Computed values

Calculations on 4H-silicon carbide (biaxially strained by -0.8% in the (0001) plane) with revPBE yield an average volume per atom of 10.5 Å³ per atom. As measured, unstrained SiC (R3m) has a volume of 10.36 Å³/atom (diffraction). Calculations on rock-salt vanadium carbide (space group Fm-3m) with GGA-PBE yield a density of states within about 0.2 eV of the Fermi energy of 0.578 states/eV per atom, a Fermi velocity averaged over the Fermi surface of 4.577 10⁵ m/s, an isotropic shear modulus μ (Hill approximation) of 210.7 GPa, a Young's modulus E in the Hill approximation of 515.0 GPa, an elastic tensor component C11 of 645.0 GPa and an elastic tensor component C12 of 141.1 GPa. Measurements on it find a shear modulus of 157 GPa (298 K) and a Young's modulus of 422 GPa. With LDA, we obtain for orthorhombic HfSi2O6 (space group C222) (+5.4% [100]/[010] shear strain) a strain energy per atom of 3.847 meV per atom and a shearing stress of 1.383 GPa. With MACE-MPA-0 (machine-learned potential), we obtain for Pb2InTaO6 (space group I4/m) (remark: without LO-TO splitting) a maximum zone-center phonon frequency (no LO-TO splitting) of 750 cm^-1. Calculations on rhombohedral ordered Ge0.5Si2.5N4 (space group R-3m) with MACE-MPA-0 (machine-learned potential) yield an average volume per atom of 8.7 Å³ per atom. Calculations on trigonal Zn2HgS3 (space group P3m1) (biaxially strained by +1% in the (0001) plane) with r²SCAN yield a length of lattice vector a of 3.948 Å, a c-axis lattice parameter of 19.46 Å, a calculated density of 5.407 g cm⁻³, an average distance from each atom to its closest neighbor of 2.383 Å, a smallest first-neighbour distance of sulfur of 2.321 Å and a d_max from S to its first coordination shell of 2.533 Å. With PBE+D3(BJ), we obtain for monoclinic PtHfSe4 (space group P2/m) an average volume per atom of 22.4 Å³ per atom. Calculations on hexagonal TiSiC2 (space group P63mc) (P = 5 GPa) with GGA-PBEsol yield a length of lattice vector a of 3.201 Å, a c-axis lattice parameter of 10.14 Å, a calculated density of 3.690 g cm⁻³, an average distance from each atom to its closest neighbor of 1.897 Å and a mean distance d_avg of the 4 nearest atoms from the Ti site of 1.984 Å. Calculations on cubic ordered Mg0.75Cd0.25O (space group Pm-3m) (P = 6 GPa) with HSE06@PBE yield a computed smallest direct gap of 5.104 eV. Calculations on hexagonal BiInNi3 (space group P-6m2) with GGA-PBE yield an average volume per atom of 16.7 Å³ per atom. Calculations on α-VSO5 (NSP calculation) with GGA-PBEsol yield a length of lattice vector a of 6.283 Å, a c-axis lattice parameter of 4.090 Å, a calculated density of 3.353 g cm⁻³ and an average distance from each atom to its closest neighbor of 1.516 Å. Experiment gives VSO5 (α, P4/n) a = 6.261, c = 4.101 Å (powder) and a density of 3.36 g/cm³ (powder, X-ray density). With GGA-PBE, we obtain for a sheet of In2Te3 (+0.75% biaxial strain in its plane) a density of states within about 0.2 eV of the Fermi energy of 0.394 states/eV per atom, a strain energy per atom of 0.748 meV per atom and an avg. in-plane σ2D (tension > 0) of 0.572 N/m. With r2SCAN+rVV10, we obtain for Ni8GeSi3 (space group Imm2) a computed E_gap of 0.00 eV. Calculations on MgCu2-type Fe2Zr with GGA-PBEsol yield an average volume per atom of 13.9 Å³ per atom. Experiment gives it a volume of 14.83 Å³/atom (diffraction). Calculations on orthorhombic ordered Ge0.3Si0.7 (space group Imm2) (+3% biaxial strain in (001), no Poisson relaxation) with PET-OMAD-S (machine-learned potential) yield a strain energy per atom of 20.19 meV per atom and an average in-plane stress (σxx + σyy)/2 (tensile > 0) of 4.887 GPa. Calculations on rhombohedral RuBiO3 (space group R3c) with GGA-PBEsol yield an E_f of -1.04 eV atom⁻¹.